- RbInMo2O8 (Pnma): HSE06 calculated energy gap 5.39 eV
- gamma-copper monoiodide (F-43m, cubic): r2SCAN+rVV10 distance between the nearest copper and iodine atoms 2.59 Å
- monoclinic C6H10O5 (C2, monoclinic): r2SCAN+rVV10 single-crystal elastic constant C46 0.0 GPa
- orthorhombic K2Na3TlO4 (Pnnm, orthorhombic): r²SCAN V/N 16.9 Å³/atom
- cubic Y2IrPd (Fm-3m, cubic): r²SCAN density of states at the Fermi level 0.46 per eV per atom
- triclinic C26H22N4O10Zn2 (P-1, triclinic): r2SCAN+rVV10 modulus of rigidity 8.9 GPa, tensile modulus 23.6 GPa, Poisson's ratio ν 0.33, crystal density 1.83 g cm⁻³, bulk modulus −V(∂P/∂V) 19.3 GPa, universal anisotropy index (5G_V/G_R + K_V/K_R − 6) 8.5
- MgCu2-type EuAl2: r²SCAN bare intraband plasma frequency ħω_p 3.45 eV, minimum unscreened plasma energy over polarizations 3.35 eV, lowest-energy plasmon 13.26 eV, −ε_1/ε_2 at 633 nm 0.10, percentage of solar radiation absorbed by an opaque slab 39 %, visible transmittance T_vis at a film thickness of 10 nm 22 %
- monoclinic SrCdB2O5 (C2/c, monoclinic): r²SCAN single-crystal elastic constant C44 32.5 GPa, single-crystal elastic constant C55 41.1 GPa, single-crystal elastic constant C66 40.0 GPa, single-crystal elastic constant C15 -14.2 GPa, single-crystal elastic constant C25 11.9 GPa, single-crystal elastic constant C35 -19.5 GPa
- C4H2ClN3O2 (Pna21): r2SCAN+rVV10 V/N 11.6 Å³/atom; vs measured: volume 12.69 Å³/atom (293 K, diffraction)
- cubic MgPdCu4 (F-43m, cubic): r²SCAN imaginary dielectric function ε_2 (interband only) at 0.5 eV 99, imaginary dielectric function ε_2 (interband only) at 0.75 eV 54, imaginary dielectric function ε_2 (interband only) at 1 eV 31, imaginary dielectric function ε_2 (interband only) at 1.25 eV 25, imaginary dielectric function ε_2 (interband only) at 1.5 eV 17, imaginary dielectric function ε_2 (interband only) at 2 eV 18
- G-phase Ti6Co16Si7: r²SCAN single-crystal elastic constant C11 375 GPa, single-crystal elastic constant C12 113 GPa, single-crystal elastic constant C44 117 GPa
- tetragonal Ni15Zn4Sn (P4/mmm, tetragonal): r²SCAN mean net atomic charge of Ni from Bader analysis -0.12 e, mean net atomic charge of Zn from Bader analysis 0.32 e, mean net atomic charge of Sn from Bader analysis 0.60 e